| formula | space group | system | functional | remark | result | experiment |
|---|---|---|---|---|---|---|
| pyrochlore Ca₂Ta₂O₇ | - | at 7.5 GPa | HSE06 hybrid DFT | - | computed smallest direct gap 3.811 eV | - |
| SrMg₂N₂ | P3̄m1, #164 | -0.75% uniaxial strain along [1-100] | r2SCAN meta-GGA | - | computed smallest direct gap 2.412 eV | - |
| TiNb₂RuN₄ | Pmm2, #25 | - | HISS | - | computed band gap 0.00 eV | - |
| Mg₃BeSe₄ | P4̄3m, #215 | - | HSE06 hybrid DFT | - | computed band gap 3.71 eV | - |
| NiAg3In2 | P-3m1 | - | r2SCAN meta-GGA | - | density 9.740 g/cm³; mean distance to the nearest neighbour 2.788 Å; lattice constant a 4.560 Å; lattice constant c 5.793 Å; mean distance from the Ag site to its 14 nearest neighbours 3.019 Å | - |
| SiO₂ | C2, #5 | -0.8% biaxial strain in the (010) plane | Tersoff (force field) | - | lowest optical phonon at the zone centre (negative if imaginary) 52.33 cm⁻¹ | - |
| Li₂ZrP₂ | P3̄m1, #164 | - | r2SCAN meta-GGA | - | density 3.249 g/cm³; mean distance to the nearest neighbour 2.489 Å; lattice constant a 3.866 Å; lattice constant c 6.596 Å; mean distance from the Li site to its 4 nearest neighbours 2.486 Å | - |
| Ca₄N₂ClI | P6̄m2, #187 | -1% uniaxial strain along [11-20] | PET-OMat-S (machine-learned potential) | - | volume 21.1 Å³/atom | - |
| InAl4Sb5 | Imm2 | - | DFT (PBEsol) | - | hole mass (harmonic mean over directions) 0.162 m_e; shear modulus (Hill average) 27.20 GPa; Young's modulus (Hill average) 69.37 GPa; Poisson's ratio (Hill average) 0.275; Vickers hardness (empirical estimate) 4.107 GPa | - |
| GaAlAs₂ | P3m1, #156 | +1.5% biaxial strain in the (0001) plane, other dimensions held | HSE06 hybrid DFT | - | computed band gap 1.38 eV | - |
| YScIn₂N₄ | P4mm, #99 | +2% biaxial strain in the (001) plane | r2SCAN meta-GGA | - | volume 13.2 Å³/atom | - |
| VCuPd₂ | I4̄m2, #119 | - | HSE06 hybrid DFT | - | formation energy -0.37 eV/atom | - |
| Ga5P3Sb2 | R3m | - | MS0 | - | formation energy -0.23 eV/atom | - |
| V₄Mo | R3̄m, #166 | - | r2SCAN meta-GGA | without LO-TO splitting | highest zone-center phonon 265 cm-1 | - |
| GaSiCN | P3m1, #156 | - | TM | - | volume 10.7 Å³/atom | - |
| Be₂CdZnSe₄ | Amm2, #38 | - | r2SCAN meta-GGA | - | computed smallest direct gap 2.371 eV | - |
| ZrNb3C2P2 | P3m1 | - | r2SCAN meta-GGA | - | lowest optical phonon at the zone centre (negative if imaginary) 122.3 cm⁻¹ | - |
| Cu3Au-type Pt₃In | - | - | r2SCAN meta-GGA | - | lattice constant a 4.014 Å; density 17.97 g/cm³; mean distance to the nearest neighbour 2.838 Å | a = 3.988 Å (diffraction), density = 18.33 g/cm³ (yixunite) |
| In4NSbAs2 | Pmm2 | - | SevenNet-l3i5 (machine-learned potential) | - | formation energy -0.02 eV/atom | - |
| BaSnSeTe | Pmm2, #25 | - | HSEsol | - | computed band gap 0.77 eV | - |
| Na₂PbI₄ | Cmmm, #65 | +2.4% biaxial strain in the (001) plane | r2SCAN meta-GGA | - | static dielectric constant 10.4 | - |
| Ti₂NbV₃N₆ | R3, #146 | - | HSE06 hybrid DFT | - | computed band gap 0.00 eV | - |
| ScMnPt₂ | I4/mmm, #139 | on the lattice of TiMnPt2 | SevenNet-l3i5 (machine-learned potential) | - | lowest optical phonon at the zone centre (negative if imaginary) 92.98 cm⁻¹ | - |
| Mg₂CdSnTe₄ | P2/m, #10 | - | BEEF-vdW | - | bulk modulus 41 GPa | - |
| pyrite-type MgSe2 | Pa-3 | - | M08-HX | - | computed smallest direct gap 4.970 eV | - |
| Ca₃MoO₆ | R3, #146 | - | DFT (PBEsol) | - | computed smallest direct gap 2.822 eV | - |
| 2H-SiC | - | +1% uniaxial strain along [11-20] | r2SCAN meta-GGA | - | energy relative to the unstrained cell 1.592 meV/atom; uniaxial stress, positive in tension 4.994 GPa | - |
| Pb2Cd2S3Te | R3m | - | AM05 | - | volume 31.8 Å³/atom | - |
| TlZrS₂Cl | P2₁/m, #11 | - | HISS | - | elastic Debye temperature 176.6 K | - |
| CaMgScWO₆ | Cm, #8 | - | DFT (PBEsol) | - | longitudinal speed of sound in a polycrystal 7.074 km/s; transverse speed of sound in a polycrystal 3.793 km/s; elastic Debye temperature 559.3 K | - |
| Pb₆Se₅Te | C2/m, #12 | - | HSE06 hybrid DFT | - | computed band gap 0.84 eV | - |
| Rb₂CrBr₄ | I4/mmm, #139 | - | r2SCAN meta-GGA | - | density of states within about 0.2 eV of the Fermi level 0.116 states/eV per atom; spin polarisation near the Fermi level 100 %; largest spin moment on one atom 3.763 μB | - |